Simulation summary

monoclinic ordered ZnS0.75Se0.25 (space group Pm, #6) by DFT (PBEsol) (remark: without LO-TO splitting) → highest-frequency Γ mode without LO–TO splitting 329 1/cm
w-aluminum nitride, -2.4% biaxial strain in (0001), no Poisson relaxation by DFT-LDA (remark: without LO-TO splitting) → highest-frequency Γ mode without LO–TO splitting 770 1/cm; vs measured: AlN (F-43m): highest zone-centre phonon = 646 cm⁻¹ (film, infrared spectroscopic ellipsometry)
hexagonal MoSb (space group P-6m2, #187) by DFT-LDA (remark: without LO-TO splitting) → highest-frequency Γ mode without LO–TO splitting 258 1/cm
1T-hafnium diselenide, ε_[11-20] = -0.8%, uniaxial by PBE+D3(BJ) (remark: without LO-TO splitting) → highest-frequency Γ mode without LO–TO splitting 221 1/cm
trigonal GaAl2P3 (space group P3m1, #156), -1.6% biaxial strain parallel to (0001) by DFT-LDA (remark: without LO-TO splitting) → highest-frequency Γ mode without LO–TO splitting 457 1/cm
HgZnS2 (space group P3m1) by DFT-LDA (remark: without LO-TO splitting) → highest-frequency Γ mode without LO–TO splitting 338 1/cm
tetragonal InBP2 (space group P-4m2, #115) by rSCAN (remark: without LO-TO splitting) → highest-frequency Γ mode without LO–TO splitting 646 1/cm
rhombohedral PtCu4 (space group R-3m, #166) by EAM (force field) (remark: without LO-TO splitting) → highest-frequency Γ mode without LO–TO splitting 263 1/cm